According to PBEsol+DMFT at 600 K, paramagnetic, La4MgMo2O12 (space group P-1) has a maximum instantaneous local moment along a single axis (DMFT) of 1.64 Bohr magnetons, a largest persistent on-site moment along one axis in the paramagnetic DMFT solution of 0.89 Bohr magnetons and a paramagnetic bandgap E$_g$ calculated with DMFT of 0.37 eV.
According to PBEsol+DMFT at 600 K, paramagnetic, ramsdellite MnO$_2$ has a maximum instantaneous local moment along a single axis (DMFT) of 3.12 Bohr magnetons, a largest persistent on-site moment along one axis in the paramagnetic DMFT solution of 2.92 Bohr magnetons and a DMFT spectral gap in the paramagnetic state of 1.9 eV. In the lab, MnO2 (P42/mnm) shows a band gap of 0.26 eV (powder).
According to PBEsol+DMFT at 600 K, paramagnetic, CrIrO4 (space group Cmmm) has a maximum instantaneous local moment along a single axis (DMFT) of 2.94 Bohr magnetons, a largest persistent on-site moment along one axis in the paramagnetic DMFT solution of 2.69 Bohr magnetons and a DMFT spectral gap in the paramagnetic state of 0.0 eV.
At the PBEsol+DMFT at 600 K, paramagnetic level, Ti4O7 (space group P1) shows a maximum instantaneous local moment along a single axis (DMFT) of 1.38 Bohr magnetons, a largest persistent on-site moment along one axis in the paramagnetic DMFT solution of 0.94 Bohr magnetons and a paramagnetic bandgap E$_g$ calculated with DMFT of 0.59 eV. Experimentally, Ti4O7 (phase not stated) has an optical gap of 0.25 eV (low-temperature phase, absorption onset near 5 um, optical absorption onset).
At the PBEsol+DMFT at 600 K, paramagnetic level, CaNi4O8 (space group R-3m) shows a maximum instantaneous local moment along a single axis (DMFT) of 1.84 Bohr magnetons, a largest persistent on-site moment along one axis in the paramagnetic DMFT solution of 1.78 Bohr magnetons and a DMFT spectral gap in the paramagnetic state of 0.8 eV.
At the r²SCAN+DMFT at 600 K, paramagnetic level, orthorhombic Cu$_2$MoO$_4$ (space group No. 70) shows a maximum instantaneous local moment along a single axis (DMFT) of 1.58 Bohr magnetons and a largest persistent on-site moment along one axis in the paramagnetic DMFT solution of 0.00 Bohr magnetons.
According to PBEsol+DMFT at 600 K, paramagnetic, monoclinic Bi$_3$FeO$_7$ (space group No. 4) has a maximum instantaneous local moment along a single axis (DMFT) of 4.69 Bohr magnetons, a largest persistent on-site moment along one axis in the paramagnetic DMFT solution of 4.65 Bohr magnetons and a paramagnetic bandgap E$_g$ calculated with DMFT of 1.0 eV.
According to PBEsol+DMFT at 600 K, paramagnetic, wadsleyite-type Co$_2$SiO$_4$ has a maximum instantaneous local moment along a single axis (DMFT) of 2.90 Bohr magnetons, a largest persistent on-site moment along one axis in the paramagnetic DMFT solution of 2.88 Bohr magnetons and a paramagnetic bandgap E$_g$ calculated with DMFT of 4.14 eV.
According to PBEsol+DMFT at 600 K, paramagnetic, cubic Ni$_2$GeO$_4$ (space group No. 227) has a maximum instantaneous local moment along a single axis (DMFT) of 1.91 Bohr magnetons, a largest persistent on-site moment along one axis in the paramagnetic DMFT solution of 1.88 Bohr magnetons and a paramagnetic bandgap E$_g$ calculated with DMFT of 4.17 eV.
At the PBEsol+DMFT at 600 K, paramagnetic level, cubic quadruple perovskite NdMn$_7$O$_{12}$ (remark: 4f moments left out; 4f levels left out) shows a maximum instantaneous local moment along a single axis (DMFT) of 4.03 Bohr magnetons, a largest persistent on-site moment along one axis in the paramagnetic DMFT solution of 3.95 Bohr magnetons and a DMFT spectral gap in the paramagnetic state of 0.0 eV.
At the PBEsol+DMFT at 600 K, paramagnetic level, orthorhombic Sr$_4$RuNbO$_8$ (space group No. 65) shows a maximum instantaneous local moment along a single axis (DMFT) of 1.39 Bohr magnetons, a largest persistent on-site moment along one axis in the paramagnetic DMFT solution of 0.89 Bohr magnetons and a DMFT spectral gap in the paramagnetic state of 0.6 eV.
According to PBEsol+DMFT at 600 K, paramagnetic, triclinic Li$_2$Cu$_5$Si$_4$O$_{14}$ (space group No. 2) has a maximum instantaneous local moment along a single axis (DMFT) of 0.96 Bohr magnetons and a largest persistent on-site moment along one axis in the paramagnetic DMFT solution of 0.90 Bohr magnetons.